Simulation summary

AgTlGeBr6 (P312) by DFT-PBEsol => ΔEf -0.62 eV per atom
CsAgCl2 (P4/nmm) by rev-vdW-DF2 => calculated VBM–CBM gap 2.19 eV [lab value: CsAgCl2 (Cmcm): band gap 4.17 eV (powder, UV-vis absorption)]
Ca1 F6 Mn1 (No. 148) by DFT (LDA) => net magnetic moment μ 0.38 μB/atom
Ga1 In3 N3 Sb1 (No. 8) by DFT (r2SCAN) => ΔEf 0.11 eV per atom